{"formula": "Ba₂₄MoTe₁₅O₇₂", "sg": "P3m1", "xc": "DFT (r2SCAN)", "volume [Å³ per atom]": 15}
{"formula": "K₂GeTe₃O₁₂", "sg": "R3̄m", "xc": "DFT (r2SCAN)", "volume [Å³ per atom]": 14}
{"formula": "NiAs-type VP", "xc": "DFT (r2SCAN)", "volume [Å³ per atom]": 14, "experiment": "volume = 13.62 Å³/atom (diffraction)"}
{"formula": "Zn₂SiO₄", "sg": "Pbca", "xc": "hybrid DFT (HSE06)", "volume [Å³ per atom]": 12, "experiment": "Zn2SiO4 (R-3): volume = 12.42 Å³/atom (diffraction)"}
{"formula": "Sc₃HfSi₈", "sg": "Pmm2", "xc": "DFT (LDA)", "volume [Å³ per atom]": 16}
{"formula": "Zr₁₁Os₄", "sg": "Fm3̄m", "xc": "DFT (r2SCAN)", "volume [Å³ per atom]": 20}
{"formula": "NaCl-type BaS", "xc": "DFT (r2SCAN)", "volume [Å³ per atom]": 33, "experiment": "volume = 32.58 Å³/atom (diffraction)"}
{"formula": "CsI3", "sg": "Pnma", "xc": "r2SCAN+rVV10", "volume [Å³ per atom]": 46, "experiment": "volume = 47.45 Å³/atom (diffraction)"}
{"formula": "RbZnScS₃", "sg": "Cmcm", "xc": "r2SCAN+rVV10", "volume [Å³ per atom]": 23}
{"formula": "Ba₂Sn", "sg": "Pnma", "xc": "DFT (r2SCAN)", "volume [Å³ per atom]": 44}
{"formula": "ZrTe₈Se₇O₃₂", "sg": "P1", "case": "NSP calculation", "xc": "r2SCANh", "volume [Å³ per atom]": 16}
{"formula": "BaMg₁₅C₈", "sg": "F4̄3m", "xc": "r2SCANh", "volume [Å³ per atom]": 14}
{"formula": "BaCu₂Ge", "sg": "P6₃/mmc", "xc": "DFT (r2SCAN)", "volume [Å³ per atom]": 22}
{"formula": "NbSi", "sg": "Pnma", "xc": "DFT (r2SCAN)", "volume [Å³ per atom]": 15}
{"formula": "Y₂AuTe", "sg": "Cmcm", "xc": "r2SCAN+rVV10", "volume [Å³ per atom]": 26}
{"formula": "Sc₃Ru₄Al", "sg": "Im3̄m", "xc": "DFT (r2SCAN)", "volume [Å³ per atom]": 15}
{"formula": "Sc₃Mg₃In₂", "sg": "Pm", "xc": "DFT (r2SCAN)", "volume [Å³ per atom]": 22}
{"formula": "γ′-GaSe", "sg": "R3̄m", "xc": "r2SCAN+rVV10", "volume [Å³ per atom]": 25, "experiment": "GaSe (P63/mmc): volume = 24.13 Å³/atom (diffraction)"}
{"formula": "Pd3Ag4", "sg": "Immm", "xc": "DFT (r2SCAN)", "volume [Å³ per atom]": 16}
{"formula": "Rb₂Gd₂Sb₂Se₉", "sg": "C2/m", "xc": "r2SCAN+rVV10", "volume [Å³ per atom]": 29}
{"formula": "SrSiTeO₆", "sg": "P312", "xc": "HSE06+D3", "volume [Å³ per atom]": 12}
{"formula": "Mn₆ZnGaN₂", "sg": "P4/mmm", "xc": "DFT (r2SCAN)", "volume [Å³ per atom]": 13}
{"formula": "B3 AlAs", "xc": "r2SCAN+rVV10", "volume [Å³ per atom]": 23, "experiment": "volume = 22.67 Å³/atom (diffraction)"}
{"formula": "V4GaSnC2", "sg": "P-6m2", "xc": "DFT (r2SCAN)", "volume [Å³ per atom]": 13}